compound, space group, case, functional, remark, volume [Å³/atom], experiment
Ti4GeC2P, P-6m2, -0.5% uniaxial strain along [11-20], DFT (r2SCAN), -, 13.0, -
ZnNbVO6, Cm, -, DFT (r2SCAN), -, 11.6, -
rhombohedral BaHfP2, No. 166, -, DFT (PBEsol), -, 23.5, -
hexagonal Sc2Co3Fe, No. 194, -, hybrid DFT (HSE06), doubtful, 14.8, -
gray As, -, at 2 GPa, rVV10, -, 22.6, "As (R-3m) at ambient pressure: volume 21.30 Å³/atom (4 K, diffraction)"
monoclinic In4GaAlAs6, No. 8, -0.8% biaxial strain in the (001) plane, DFT (r2SCAN), -, 26.2, -
Na2MgZrSeS3, P1, -, DFT (PBEsol), -, 20.5, -
NbNi5, C2/m, -, PET-OMat-S (machine-learned potential), -, 11.9, -
rhombohedral Mg2HfGeO6, No. 146, +1.2% uniaxial strain along [0001], PET-MAD-S 1.6+D3(BJ) (machine-learned potential), -, 10.5, -
tetragonal Ti2Bi, No. 139, -, DFT (PBEsol), -, 19.7, -
rutile GeO2, -, +1% uniaxial strain along [100], rigid-ion Morse (force field), -, 9.4, unstrained GeO2 (P42/mnm): volume 9.23 Å³/atom (diffraction)
orthorhombic Ti3Nb2Ru3, No. 65, -, DFT (r2SCAN), -, 15.4, -
rhombohedral Hg7S2Te5, No. 160, at 1.5 GPa, DFT (r2SCAN), -, 31.8, -
rhombohedral TiSe2, No. 166, +0.8% biaxial strain in the (0001) plane, r2SCAN+D3(BJ), -, 22.7, unstrained TiSe2 (P-3m1): volume 21.80 Å³/atom (diffraction)
wolframite-type NiWO4, -, spins parallel, PBEsol+U, doubtful: the cell isn't fully relaxed, 10.5, NiWO4 (P2/c): volume 10.65 Å³/atom (diffraction)
tetragonal LiCa2RuO6, No. 87, +0.8% uniaxial strain along [110], hybrid DFT (HSE06), "doubtful: the cells may differ in a second way, such as a distortion that only some of them made, so their differences needn't come from the stated change", 11.0, -
trigonal S, No. 154, +3% biaxial strain in the (11-20) plane, HSE06+D3, -, 28.0, "unstrained S (Fddd): volume 25.76 Å³/atom (298 K, diffraction)"
tetragonal Sb2InSn, No. 123, -2% biaxial strain in the (001) plane, r2SCAN-L, -, 27.7, -
CaCo2O3, Cmmm, -, DFT (PBEsol), -, 11.2, -
monoclinic ordered Hg0.5Zn0.5Se0.5Te0.5, No. 9, -, DFT (PBEsol), -, 28.1, -
rhombohedral Sb3Se4, No. 166, -3.6% uniaxial strain along [11-20], rev-vdW-DF2, -, 27.1, -
TlCaSbBr6, P312, -, PET-OMAD-S (machine-learned potential), -, 35.9, -
monoclinic KSbI4, No. 12, +1.5% biaxial strain in the (100) plane, HSE06+D3, -, 45.0, -
orthorhombic ZnGaF5, No. 71, +3% uniaxial strain along [100], hybrid DFT (HSE06), -, 12.9, -
CH7N7O4, Pc, -, rVV10, doubtful: the cell isn't fully relaxed, 9.0, "volume 9.59 Å³/atom (293 K, diffraction)"
CuNiSn8, C222, -, DFT (r2SCAN), -, 23.4, -
monoclinic Cu2MnSiSSe3, No. 8, -, DFT (PBEsol), -, 20.3, -
triclinic Li4H16Sb3PC4O12, No. 1, -, r2SCAN+D3(BJ), -, 11.0, -
orthorhombic Nb3Co4Ge4, No. 71, -, SevenNet-l3i5 (machine-learned potential), -, 14.1, -
rhombohedral Au6In5Bi, No. 155, -, PET-OMAD-S (machine-learned potential), -, 22.5, -
orthorhombic ordered Ca2Sn0.5Si0.5O4, No. 65, -, DFT (r2SCAN), -, 12.1, -
K2MnFeC6N6, Fm-3m, -, DFT (r2SCAN), -, 17.8, -